Simulation summary

Formula; Symmetry; Case; observed; Functional; Remark; Calculated Eg [eV]
SrGe2IBr5; Cm; -; -; LDA; -; 2.32
Ni4Ir; -; (100)-cut slab, slab thickness ca. 8 Å, Miller indices {310} in the underlying cubic lattice, Pt substitution at the outermost Ni positions; -; BEEF-vdW; -; 0.00
Hg2ZnCd3S2Se4; P1; -; -; LDA; -; 0.00
ZrInSn; Cmcm; (001) surface, 8.3 Å film; -; HSEsol; -; 0.00
CsMnBr3; P63/mmc; (10-10) surface, 13.1 Å film; -; HSE; not the ground state; 3.97
(0001)-oriented W3Te4 surface; No. 148; 7.8 Å slab; -; HSE; -; 0.26
(110)-oriented Pb5SSe2Te2 surface; No. 107; 8.8 Å slab; -; HSE; -; 1.38
CsBeCl3; C2/m; (110) surface, 7.0 Å film; -; HSE; -; 6.38
(100)-oriented SnNi2BaSb surface; No. 129; 4.5 Å slab; -; HSE; -; 0.00
Sb2TeSe4; C2/m; -; -; rev-vdW-DF2; doubtful; 0.39
NiZr2Ge2; No. 12; -; -; HSE; -; 0.00
(110)-oriented AuPd8Fe2 surface; No. 12; 11.2 Å slab; -; HSE12; -; 0.00
(110)-oriented AuSb surface; No. 225; 8.0 Å slab; -; LDA; -; 0.00
(010)-oriented NiCoB surface; No. 43; 9.2 Å slab; -; HSE; -; 0.00
(11-20)-oriented ZnCd2MgS4 surface; No. 160; 8.0 Å slab; -; WC; -; 2.31
(100)-oriented W5Nb4 surface; No. 139; 14.4 Å slab; -; HISS; -; 0.00
Zr8C2SO; C2/m; -; -; MS-B86bl; -; 0.00
(010)-oriented ordered Sr0.5Ca0.5O2 surface; No. 12; 9.5 Å slab; -; HSE; -; 3.87
CsKAs3; Fmmm; -; -; r²SCAN; -; 0.48
AlInSeS; No. 8; -; -; HSE; -; 0.00
Cu2GeTe3 (copper germanium telluride); No. 8; -; -; BLYP; -; 0.00
Nb6Mo5Ge; Immm; -; -; HSE; -; 0.00
(100)-oriented Ruddlesden-Popper strontium orthotitanate surface; -; 9.7 Å slab; bulk Sr2TiO4 (I4/mmm): band gap = 3.5 eV (powder, UV-Vis against BaSO4); HSE; -; 3.32
Sn (tin); No. 63; -; Sn (α (gray tin), Fd-3m): band gap = 0.0 eV (zero-gap); GGA-PBEsol; -; 0.00